Calculated properties

With G0W0 from r2SCAN, we obtain for BO in Pnnm, orthorhombic (start: r²SCAN) a smallest vertical quasi-particle gap at the G₀W₀ level with an r²SCAN reference of 7.22 eV and a lowest direct bandgap relative to the fundamental bandgap (one-shot GW from r2SCAN) of 1.41 eV.
Calculations on Sb4As2Te3 in P-3m1, trigonal with r2SCAN+rVV10 yield a total magnetic moment per atom of 0.00 μB per atom.
Calculations on γ-SnF2 in P4_12_12, tetragonal with r2SCAN+rVV10 yield a density of 4.99 g/cc, a formation energy with respect to competing phases of 16 meV per atom and a cohesive energy of the solid of 4.14 eV atom⁻¹. In experiments on SnF2 (C2/c), the cohesive energy is 3.81 eV per atom (heats of formation). In experiments on SnF2 (monoclinic, C2/c), the density is 4.8749 g/cm³ (single crystal, 293 K, buoyancy).
With DFT (r2SCAN), we obtain for HgCdI4 in I-4, tetragonal a V/N of 43.4 Å³/atom.
Calculations on Ti4VN4 in I4/m, tetragonal with DFT (r2SCAN) yield a density of 5.35 g/cc, a formation energy with respect to competing phases of 25 meV per atom, a cohesive energy of the solid of 6.45 eV atom⁻¹ and a total density of states (TDOS) at E_F of 0.35 per eV per atom.
With DFT (r2SCAN), we obtain for Ni2InGa in Pmm2, orthorhombic (spin-orbit: if heavy) an electrical resistivity of a square nanowire 8 nm wide at 300 K (r2SCAN, with any SOC correction) of 7.2 μΩ-cm.
Calculations on Tl2Cd3Te4 in Pnma, orthorhombic (temperature: 300) with Boltzmann equation in PET-MAD, on a structure that the potential relaxed and DFT didn't yield a MLIP-predicted mean relative line width of the phonon modes at 300 K from the Peierls-Boltzmann equation of 13.28 %.
With DFT (r2SCAN), we obtain for BaCr2P2 in I4/mmm, tetragonal a maximum local moment m_max of 2.80 μB, a net magnetization of 0.00 T, an abs(P(E_F)) of 0.00 % and an energy of the lowest non-ferromagnetic order relative to the ferromagnetic state of -129 meV per magnetic atom.
Calculations on Ag2Ti2VO6(PO4) in P2_1, monoclinic with r2SCAN+rVV10 yield a largest eigenvalue of κ_lat (r2SCAN, phonon BTE, T = 300 K) of 1.79 W/m·K.
Calculations on YTaRu4Sn2 in P4/mmm with DFT (r2SCAN) yield a V/N of 16.8 Å³/atom.
With DFT (r2SCAN), we obtain for LiCa2N8 in P4/mmm a V/N of 12.4 Å³/atom.
With r2SCAN+U, we obtain for NiTi2O5 in C2/c, monoclinic a maximum local moment m_max of 1.69 μB, a net magnetization of 0.00 T and an energy of the lowest non-ferromagnetic order relative to the ferromagnetic state of -3 meV per magnetic atom.
With DFT (r2SCAN), we obtain for Zr6PtPb in F4_132, cubic a formation enthalpy of -0.46 eV atom⁻¹.
With hybrid DFT (HSE06), we obtain for Ba4Ru3O15 in Cmc21 a computed bandgap of 1.70 eV.
With r2SCAN+rVV10, we obtain for Tl2GeTe3 in P2_1/c, monoclinic (temperature: 300) a c-axis lattice thermal conductivity at 300 K from the Boltzmann transport equation with r2SCAN of 0.28 W/m·K. In the lab, Tl2GeTe3 (Tl2SnTe3 type, Pnma) shows a thermal conductivity of 0.29 W/(m K) (298 K, lattice part).
Calculations on CuSbTe2 in P3m1, trigonal with DFT (r2SCAN) yield a rigidity modulus of 23.7 GPa and a modulus of elasticity in tension of 62.1 GPa.
Calculations on Li2Ti3Pd2AuInAl2 in Imm2, orthorhombic with B3LYP yield a static k value of 32.2.
Calculations on the (111) surface of LiAgGe2Cl6 in Pa-3 with DFT (r2SCAN) (remark: perhaps lowered by a distortion) yield a surface energy of 0.13 J/m².
Calculations on InGe2Se in P3m1, trigonal (carriers: electrons) with hybrid DFT (HSE06) yield a minimum direct CB1–CB2 splitting near the CBM (HSE06, up to 5 eV) of 0.37 eV.
With r2SCAN+U with independent particles and r2SCAN+U's gap, where absorption reaches 1 per μm, we obtain for Ag2CoFeO4 in R-3m, rhombohedral (gap: own, wavelength: 193, thickness: 500) (remark: by direct transitions alone, 0.25 eV above the indirect gap) an E(α = 1 μm⁻¹) of 1.92 eV.
Calculations on Rh2O3(II)-type Fe2O3 in Pbcn with Boltzmann equation in r2SCAN+U (remark: without scattering by spins) yield a lattice thermal conductivity anisotropy κ_max/κ_min at 300 K (r2SCAN+U) of 1.1, a r2SCAN+U phonon thermal conductivity at 300 K in the direction of poorest heat conduction of 8.40 W/m·K and an average lattice thermal conductivity at 300 K from the Boltzmann transport equation with r2SCAN+U of 8.73 W/m·K. Experiment gives Fe2O3 (hematite, R-3c) a thermal conductivity of 11.3 W/(m K) (298 K, natural).
Calculations on HfTi3O8 in Cm, monoclinic (gap: G0W0) with G0W0 from r2SCAN yield a computed G0W0 direct quasiparticle gap of 4.47 eV.
With r2SCAN+rVV10, we obtain for MgZn3S4 in I-42m a density of 3.60 g/cc, a formation energy with respect to competing phases of 25 meV per atom and a cohesive energy of the solid of 3.53 eV atom⁻¹.
Calculations on YAgTe2 in P3m1 with hybrid DFT (HSE06) yield a computed bandgap of 1.79 eV.
With r2SCAN+rVV10, we obtain for AlSi4C4N in Pmc2_1, orthorhombic a cutoff MFP giving half of the total lattice thermal conductivity at 300 K by the BTE with the r2SCAN meta-GGA of 515.2 nm, a lattice contribution to the thermal conductivity at 300 K (directional average, single isotope per element, r2SCAN + BTE) of 301.48 W/m·K and a four-phonon contribution to the total scattering rate of heat-carrying phonons at 300 K (BTE, r2SCAN) of 1.4 %.
Calculations on tetragonal LiBO2 with DFT (r2SCAN) yield a hydrostatic piezoelectric strain constant of 0.0 pC/N, a largest shear piezoelectric strain constant of 11.4 pC/N, a maximum thickness-shear electromechanical coupling coefficient k² of 4.1 % and a sensor FOM (clamped thin film) of 13.9 GV/m.
With r2SCAN+rVV10, we obtain for K4BeSb2 in R-3m, rhombohedral a V/N of 39.7 Å³/atom.
With DFT (r2SCAN), we obtain for NbVO2Cl4 in P1 a total magnetic moment per atom of 0.00 μB per atom.
Calculations on LiPt2Cu2 in R-3m, rhombohedral with DFT (r2SCAN) yield a total magnetic moment per atom of 0.00 μB per atom.
With Boltzmann equation in r2SCAN, we obtain for alpha-LiAlO2 in R-3m (temperature: 300, grain: 20) an isotropic average of the lattice thermal conductivity tensor at 300 K (Boltzmann transport, r2SCAN meta-GGA) of 23.89 W/m·K, a smallest principal value of the lattice thermal conductivity tensor at 300 K from the Boltzmann transport equation with r²SCAN of 10.86 W/m·K, a max-to-min anisotropy ratio of the phonon thermal conductivity at 300 K from r²SCAN BTE calculations of 2.80, a mean relative phonon linewidth at 300 K (BTE, r2SCAN) of 1.40 %, a r2SCAN BTE coherent share of κ_lat at 300 K of 1.68 % and a direction-averaged κ_L (r2SCAN, 300 K, 20 nm grains) of 12.7 W/m·K. In the lab, LiAlO2 (P41212) shows a thermal conductivity of 13.5 W/(m K) (300 K, experimental value quoted from Ortiz et al.).
Calculations on Na2SrCaHg2Bi2 in I-42d, tetragonal (temperature: 300, bands: hse06, carriers: holes, doping: 19) with strained cells' stresses (r2SCAN+rVV10) yield a longitudinal elastic constant c_l (input to AMSET) of 59 GPa.
With DFT (r2SCAN), we obtain for CaB4 in P4/mbm, tetragonal a bulk modulus B_0 of 149 GPa.